DFT results

GGA-PBEsol predicts that a (001) slab of monoclinic potassium tetrachloroaurate(III) (KAuCl4) [P21/c] (slab thickness = 18.1 Å) has a calculated band gap of 1.46 eV.
vdW-DF3-opt1 gives orthorhombic B4IrPt [Pmm2] a calculated band gap of 0.00 eV.
optPBE-vdW predicts that monoclinic Ba2BiKO [C2/m] has a calculated band gap of 0.27 eV.
GGA-PBEsol predicts that a (11-20) slab of hexagonal BaCdOS [P63mc] (slab thickness = 8.3 Å) has a calculated band gap of 2.08 eV.
r2SCAN meta-GGA gives orthorhombic AlBInP3 [Imm2] a calculated band gap of 0.80 eV.
HSE06 hybrid DFT predicts that a (100) slab of tetragonal AlBaMgPt2 [I-4m2] (slab thickness = 6.4 Å) has a calculated band gap of 0.00 eV.
HSE06+D3 predicts that a nanosheet of triclinic GaSe2 [P-1] (thickness of 2 layers) has a calculated band gap of 1.52 eV.
DFT-LDA gives the (110) surface of Zr3ZnIn2 [P4/mmm] (4.4 Å film) a calculated band gap of 0.00 eV.
BLYP gives a (010) slab of monoclinic CaRb2Se4Sn2 [C2/m] (slab thickness = 4.2 Å) a calculated band gap of 1.32 eV.
HSE03 gives a (010) slab of monoclinic AsGaIn2P2 [Cm] (slab thickness = 4.1 Å) a calculated band gap of 2.25 eV.
r²SCAN+rVV10 gives tetragonal Al2Co5Ti3 [P4/mmm] a calculated band gap of 0.00 eV.
HSE06+D3 gives a nanosheet of monoclinic Ga3In3S2Te4 [Cm] (1 ML) a calculated band gap of 2.06 eV.
HSE06 hybrid DFT gives the (100) surface of Ta3Ge2 [P4/mbm] (6.8 Å film) a calculated band gap of 0.00 eV.
r2SCAN meta-GGA predicts that a (100) slab of orthorhombic GePtTe [Pca21] (slab thickness = 12.5 Å) has a calculated band gap of 0.00 eV.
r2SCAN meta-GGA predicts that a (010) slab of orthorhombic Au3Sn2 [Fdd2] (slab thickness = 3.5 Å) has a calculated band gap of 0.00 eV.
Experiment gives bulk NbRh (phase not stated) a band gap of 0 eV (a metal, no gap). optPBE-vdW gives a (010) slab of monoclinic NbRh [P21/m] (slab thickness = 9.1 Å) a calculated band gap of 0.00 eV.
HISS gives orthorhombic Nb4VW3 [Cmmm] a calculated band gap of 0.00 eV.
GGA-PBEsol gives a (010) thin film of ScZn2Zr (slab thickness ca. 14 Å, Miller indices {110} in the underlying cubic lattice, Y substitution at the outermost Sc positions) a calculated band gap of 0.00 eV.
When Pb2Se3Sn (alloy, Fm-3m) is measured, the band gap is 0.1 eV (film, doped, 2 K, infrared Landau-level magneto-spectroscopy). HSE12 gives monoclinic Pb2Se3Sn [C2/m] a calculated band gap of 0.44 eV.
HSE06 hybrid DFT gives a (100) slab of tetragonal Hg3Te5Zn2 [I-4m2] (slab thickness = 6.7 Å) a calculated band gap of 1.64 eV.
HSE06 hybrid DFT gives a (11-20) thin film of C2TiV2 (~7 Å thick, indexed on the ordered crystal's axes) a calculated band gap of 0.00 eV.
HSEsol predicts that a (110) slab of tetragonal AgInTiZn [P4mm] (slab thickness = 8.4 Å) has a calculated band gap of 0.00 eV.
HSE06 hybrid DFT predicts that monoclinic Ba2SnTe3 [C2/c] has a calculated band gap of 2.26 eV.
r²SCAN+D3(BJ) predicts that the (110) surface of PdCu4Zn5 [P4/mmm] (6.3 Å film) has a calculated band gap of 0.00 eV.